Computed values

Calculations on Mo$_2$Se$_3$Te (Pmm2) ((010)-plane biaxial strain: -2.25%, cell clamped out of plane) with MACE-MPA-0+D3(BJ) (machine-learned potential) yield a strain energy of 13.44 meV per atom and a mean in-plane normal stress in the tension-positive convention of -4.680 GPa. Calculations on ZrLi$_2$CaS$_4$ (Pc) with DFT (PBEsol) yield an average Li-site bond length (5 nearest neighbors) of 2.653 Å. Calculations on MnP-type FeAs (Pnma) (at 10 GPa) with DFT-LDA (remark: doubtful) yield a density of states N(E) averaged over approximately E$_F$ ± 0.2 eV of 0.459 states/eV per atom. With r2SCAN+D3(BJ), we obtain for MgGeSb$_2$ (R$\bar{3}$m) a density of states N(E) averaged over approximately E$_F$ ± 0.2 eV of 0.523 states/eV per atom and an average band velocity magnitude at E$_F$ of 7.728 10⁵ m/s. With RPBE, we obtain for Ga$_2$ScBN$_4$ (Pm) a calculated energy gap of 2.33 eV. With PET-MAD-S 1.6 (machine-learned potential), we obtain for InSrRbP$_2$ (P$\bar{4}$m2) a heat of formation of -0.58 eV atom⁻¹. With DFT (PBEsol), we obtain for YAg$_2$PS$_4$ (C2/m) a heat of formation of -0.64 eV atom⁻¹. Calculations on Cu$_2$SiO$_4$ (Fd$\bar{3}$m) with DFT (PBEsol) yield a ρ of 5.473 g/cc, a mean NN distance of 1.784 Å, an a of 8.103 Å and an average Cu-site bond length (6 nearest neighbors) of 2.078 Å. With PBE+D3(BJ), we obtain for WSTe (P$\bar{6}$m2) (P = 1.5 GPa) a volume per atom of 19.9 A^3/atom. Calculations on Cd$_2$BeSe$_2$Te (P3m1) with DFT (PBE) yield a volume per atom of 27.4 A^3/atom. Calculations on Al$_3$GaEu (I$\bar{4}$m2) (-2% biaxial strain parallel to (001)) with SevenNet-l3i5 (machine-learned potential) yield a volume per atom of 21.0 A^3/atom. Calculations on Al$_4$GaSb$_5$ (I$\bar{4}$) with PET-OMAD-S+D3(BJ) (machine-learned potential) (remark: without LO-TO splitting) yield a top zone-centre optical mode of 323 cm⁻¹. Calculations on bismuth tungsten oxide (Cmce) (uniaxial strain ε = +2% along [001]) with DFT (PBE) (remark: doubtful) yield a hole conductivity effective mass (directional harmonic mean) of 1.865 m₀. With DFT (PBE), we obtain for cubic perovskite PbSnO3 (Pm-3m) (started as Pmmm) a ρ of 8.855 g/cc, a mean NN distance of 2.233 Å, an a of 4.124 Å and a closest interatomic contact involving lead of 2.916 Å. Measurements on PbSnO3 (phase not stated) find a density of 8.1 g/cm³. With PET-OMat-S (machine-learned potential), we obtain for matlockite (PbFCl) (P = 6 GPa) a volume per atom of 19.1 A^3/atom. In the lab, PbFCl (P4/nmm) at ambient pressure shows a volume of 20.31 Å³/atom (diffraction). With SevenNet-0 (machine-learned potential), we obtain for AlPTe$_4$ (I222) (remark: doubtful: it includes the strain energy of another functional's geometry) a heat of formation of -0.13 eV atom⁻¹. With DFT (PBE), we obtain for orthorhombic ZnB4Ge (Pmmm) (using the ZnB4Pb cell parameters) a calculated energy gap of 0.00 eV. Calculations on Ge$_3$Sb$_2$S$_3$Te$_3$ (Cm) (+1.5% biaxial strain parallel to (100)) with r2SCAN meta-GGA yield a strain energy of 2.204 meV per atom and a mean in-plane normal stress in the tension-positive convention of 0.857 GPa. Calculations on cubic indium monoarsenide (F$\bar{4}$3m) (+2% biaxial strain parallel to (001)) with GFN1-xTB (tight binding) yield a strain energy of 2.791 meV per atom and a mean in-plane normal stress in the tension-positive convention of 0.786 GPa. With r2SCAN meta-GGA, we obtain for a sheet of MoTaS$_4$ (+4.5% equibiaxial in-plane strain) a work function φ of 6.21 eV. With non-SCC DFTB (tight binding), we obtain for silicon(IV) oxide (P6$_4$22) ((0001)-plane biaxial strain: +1.6%, cell clamped out of plane) (remark: without LO-TO splitting) a top zone-centre optical mode of 1172 cm⁻¹. Experiment gives unstrained SiO2 (P42/mnm) a highest zone-centre phonon of 966.2 cm⁻¹ (Raman). With PET-OMAD-S+D3(BJ) (machine-learned potential), we obtain for BiSbSeTe$_2$ (R3m) (+1.5% biaxial strain parallel to (0001)) a volume per atom of 29.2 A^3/atom. With DFT (PBEsol), we obtain for IrRuGeSi (P4mm) a heat of formation of -0.36 eV atom⁻¹. Calculations on MgZnSSe (P3m1) (at 6 GPa) with DFT (PBEsol) yield a hole conductivity effective mass (directional harmonic mean) of 0.400 m₀. With DFT (PBE), we obtain for tantalum(V) oxide (Cmmm) ((100)-plane biaxial strain: +2%, cell clamped out of plane) (remark: without LO-TO splitting) a top zone-centre optical mode of 780 cm⁻¹. Calculations on AlB$_5$Sb$_6$ (Amm2) with HSE06 hybrid DFT (remark: doubtful: the step to a band edge, which was taken from another method's bands, may not hold here) yield a calculated energy gap of 0.00 eV. With DFT (PBEsol), we obtain for Hf$_2$SrBaO$_6$ (Fm$\bar{3}$m) (-0.8% biaxial strain parallel to (110)) a volume per atom of 13.9 A^3/atom. With DFT-LDA, we obtain for NiPtFeMn (P4mm) (remark: not the ground state) a total magnetic moment per atom of 0.99 μB per atom. With PET-OMat-S+D3(BJ) (machine-learned potential), we obtain for Zn4SSeTe2 (Pm) a heat of formation of -0.52 eV atom⁻¹. Calculations on Li2HfWO6 (R3) (on the lattice of Li2TiWO6) with vdW-DF-cx (remark: doubtful) yield an electron effective mass m* of 1.69 m₀. With PET-OMAD-S+D3(BJ) (machine-learned potential), we obtain for Mg2ZnO3 (P-3m1) (+1.2% biaxial strain in the (0001) plane) a strain energy of 3.295 meV per atom and a mean in-plane normal stress in the tension-positive convention of 4.658 GPa. Calculations on MgCdZn2Te4 (Cm) (-0.75% biaxial strain in the (001) plane) with r2SCAN meta-GGA yield a strain energy of 0.781 meV per atom and a mean in-plane normal stress in the tension-positive convention of -0.477 GPa.